Computed values

PBEsol predicts that rhombohedral ordered Sc<sub>0.75</sub>Ga<sub>0.25</sub>N [R-3m, no. 166] ((0001) biaxial strain, ε<sub>∥</sub> = -3.6%, ε<sub>⊥</sub> = 0) has a mean distance to the nearest neighbour of 2.144 Å, a shortest distance from Sc to its first shell of neighbours of 2.161 Å and a longest distance from Sc to its first shell of neighbours of 2.177 Å. MACE-MPA-0 (machine-learned potential) predicts that rhombohedral InFeNiO<sub>4</sub> [R3m, no. 160] has a volume of 12.3 Å³/atom. HSE06@PBE gives tetragonal CsKSn<sub>2</sub>I<sub>6</sub> [P4/mmm, no. 123] a theoretical band gap of 0.60 eV. MACE-MPA-0 (machine-learned potential) gives KLaHf2Se6 [P4/mmm] a lowest optical phonon at the zone centre (negative if imaginary) of -62.08 cm⁻¹. r2SCAN0 predicts that MgZn4O5 [C2/m] (-1% biaxial strain in the (001) plane) has a theoretical smallest direct gap of 4.814 eV. As measured, Zn0.8Mg0.2O (alloy, Fm-3m) has a smallest direct gap of 4.73 eV (film, abstract says band gap). PBE+D3(BJ) gives cubic HgZn<sub>2</sub>Sn [F-43m, no. 216] (at 4 gigapascals) (remark: doubtful) a density of states within about 0.2 eV of the Fermi level of 0.349 states/eV per atom. GFN1-xTB (tight binding) predicts that trigonal ordered Sn<sub>0.625</sub>Si<sub>0.375</sub> [P3m1, no. 156] has a shear modulus (Hill average) of 17.20 GPa, a Young's modulus (Hill average) of 47.35 GPa, an elastic constant C11 of 83.20 GPa, an elastic constant C12 of 48.95 GPa, an elastic constant C13 of 51.28 GPa and an elastic constant C33 of 114.5 GPa. WC gives cubic Fe<sub>7</sub>Co [Im-3m, no. 229] (biaxially strained by +2% in the (001) plane) a density of states within about 0.2 eV of the Fermi level of 0.799 states/eV per atom, a spin polarisation near the Fermi level of 27.01 % and a largest spin moment on one atom of 2.483 μB. PBE predicts that tetragonal La<sub>2</sub>YAlO<sub>6</sub> [P4/mmm, no. 123] has a volume of 13.6 Å³/atom. MEAM (force field) predicts that trigonal Co<sub>2</sub>Pd [P-3m1, no. 164] (+0.75% [0001] uniaxial strain) has a volume of 12.5 Å³/atom. PBE gives Y3AlO6 [Cm] a density of 4.503 g/cm³, a mean distance to the nearest neighbour of 2.025 Å, a lattice constant a of 13.38 Å, a lattice constant b of 3.496 Å, a lattice constant c of 6.156 Å and a β of the conventional cell of 93.19 °. PBE0@PBE gives an atomically thin sheet of WMo<sub>2</sub>S<sub>4</sub>TeSe (biaxially strained in plane by +1.5%) a theoretical band gap of 2.71 eV. SCAN predicts that Fe [I4/mmm] (+2% biaxial strain in the (001) plane) has a magnetic moment of 0.00 μB/atom. In the lab, Fe (bct, I4/mmm) shows a saturation moment per atom of 2.2 μB (40 K, 0.8 nm film on MgO(001), Au capped, polarised neutron reflection). PET-OMAD-S (machine-learned potential) gives monoclinic BaHfAu<sub>8</sub>Sb<sub>4</sub> [C2/m, no. 12] a volume of 21.6 Å³/atom. PBEsol gives monoclinic Si<sub>4</sub>C<sub>3</sub>Ge [Cm, no. 8] (+1.2% [100]/[010] shear strain) a density of states within about 0.2 eV of the Fermi level of 0.146 states/eV per atom. LDA gives hexagonal ScHf<sub>5</sub> [P-62m, no. 189] (at 3 gigapascals) a density of states within about 0.2 eV of the Fermi level of 0.652 states/eV per atom. PBEsol gives rhombohedral In<sub>3</sub>Ga<sub>2</sub>AsSb<sub>4</sub> [R3m, no. 160] a lattice constant a of 4.440 Å, a lattice constant c of 54.53 Å, a density of 5.596 g/cm³, a mean distance to the nearest neighbour of 2.687 Å, a shortest distance from Ga to its first shell of neighbours of 2.643 Å and a longest distance from Ga to its first shell of neighbours of 2.693 Å. PET-OMat-S (machine-learned potential) gives monoclinic HfCoNi<sub>2</sub>Si<sub>4</sub> [Pm, no. 6] a volume of 13.2 Å³/atom. PBE gives η-carbide Ti<sub>3</sub>NiAl<sub>2</sub>C a formation energy of -0.68 eV/atom. revPBE predicts that monoclinic Pt<sub>3</sub>NiSi<sub>4</sub> [Pm, no. 6] has a volume of 14.8 Å³/atom. SevenNet-0 (machine-learned potential) gives monoclinic In<sub>2</sub>GaAlO<sub>6</sub> [Cm, no. 8] (biaxially strained by -1% in the (001) plane) a volume of 12.0 Å³/atom. PBEsol gives orthorhombic GdGa [Cmcm, no. 63] (biaxially strained by +0.5% in the (001) plane) a lattice constant a of 4.280 Å, a lattice constant b of 10.96 Å, a lattice constant c of 4.068 Å, a density of 7.903 g/cm³, a mean distance to the nearest neighbour of 2.815 Å and a shortest distance from Gd to its first shell of neighbours of 3.048 Å. When GdGa (Cmcm) is measured, a = 4.339, b = 11.01, c = 4.106 Å (on the paper's own axes). PBE gives monoclinic YAl<sub>3</sub>B<sub>2</sub>N<sub>6</sub> [Cm, no. 8] (remark: doubtful: it includes the strain energy of another functional's geometry) a formation energy of -0.81 eV/atom. LDA predicts that monoclinic InGa<sub>2</sub>P<sub>3</sub> [Cm, no. 8] (+1.5% [100] uniaxial strain) has a volume of 21.5 Å³/atom.